MgZn3O4 (P21/m)
functional: PBEsol
calculated direct gap Eg,dir: 1.604 eV
observed: MgZn3O4 (alloy, P63mc): band gap = 3.83 eV (film, optical absorption)